NdNa3Br6 (No. 146)
functional: r2SCAN+rVV10
shear modulus: 8 GPa
Young's modulus: 21 GPa

InZnPS (No. 160)
functional: Boltzmann equation in r2SCAN
share of the lattice thermal conductivity that is tunnelling between modes at 300 K by the Boltzmann equation in r2SCAN: 0.55 %
ratio of the best direction's lattice thermal conductivity to the worst's at 300 K by the Boltzmann equation in r2SCAN: 1.22
lattice thermal conductivity in its worst direction at 300 K by the Boltzmann equation in r2SCAN: 12.29 W/(m K)
mean width of the phonons, as a share of their frequency, at 300 K by the Boltzmann equation in r2SCAN: 2.02 %
mean lattice thermal conductivity at 300 K by the Boltzmann equation in r2SCAN: 13.21 W/(m K)

CrLiGeO4 (No. 91)
functional: r2SCAN meta-GGA
energy of formation: -2.2 eV/atom

AlAuCu4 (No. 12)
functional: r2SCAN meta-GGA
phonon-limited resistivity at 300 K along the best direction in r2SCAN: 4.65 μΩ cm

monoclinic trirutile Ta2CrO6
functional: r2SCAN+U
volume: 12 Å³/atom
experiment: volume = 11.64 Å³/atom (diffraction)

P8Te3 (R-3m)
functional: r2SCAN+D4, with independent particles
film's extinction coefficient k at 248 nm: 2.62
film's refractive index n at 248 nm: 1.59

GaAlSb2 (R3m)
functional: r2SCAN+rVV10
lattice thermal conductivity along a at 300 K by the Boltzmann equation in r2SCAN: 41.18 W/(m K)
lattice thermal conductivity along b at 300 K by the Boltzmann equation in r2SCAN: 41.18 W/(m K)
lattice thermal conductivity along c at 300 K by the Boltzmann equation in r2SCAN: 38.12 W/(m K)
free path beyond which half of the heat is carried at 300 K by the Boltzmann equation in r2SCAN: 821.7 nm
mean lattice thermal conductivity with one isotope of each element at 300 K by the Boltzmann equation in r2SCAN: 41.03 W/(m K)
share of the heat-carrying phonons' scattering that is by four-phonon collisions in r2SCAN with dispersion forces at 300 K: 18.9 %

RuLaCa2O6 (No. 7)
functional: Boltzmann equation in r2SCAN
share of the lattice thermal conductivity that is tunnelling between modes at 300 K by the Boltzmann equation in r2SCAN: 20.93 %
mean width of the phonons, as a share of their frequency, at 300 K by the Boltzmann equation in r2SCAN: 3.18 %